Simulation summary

compound & symmetry & experiment & method & atomic volume [Å³ per atom] \\
\hline
diamond cubic Si & Fd-3m & volume = 20.02 Å³/atom (300 K, diffraction) & PBEsol & 20.1 \\
cubic AsNbSe8Tl6 & P-43m & - & PET-OMat-S (machine-learned potential) & 32.5 \\
B1 NY & - & volume = 14.65 Å³/atom (diffraction) & PBEsol & 14.3 \\
monoclinic Cd3SSe2TeZn & Cm & - & Stillinger-Weber (force field) & 27.1 \\
L12 NbZn3 & - & volume = 15.22 Å³/atom (diffraction) & PBE & 15.2 \\
monoclinic Ge2Sn & C2/m & - & PET-OMAD-S (machine-learned potential) & 26.5 \\
monoclinic Ge2Si2TiW & C2 & - & PET-MAD-S 1.6 (machine-learned potential) & 14.4 \\
Cs3KF4 & Pm-3m & - & PBEsol & 24.9 \\
triclinic AlAs4Ga5Sb2 & P1 & - & PBE & 25.6 \\
rhombohedral AlNi & R-3m & AlNi (Pm-3m): volume = 11.96 Å³/atom (diffraction) & PBE & 12.1 \\
orthorhombic BiN3Sc2 & Immm & - & SevenNet-l3i5 (machine-learned potential) & 13.2 \\
Al2PAs & Cm & - & GFN1-xTB (tight binding) & 21.4 \\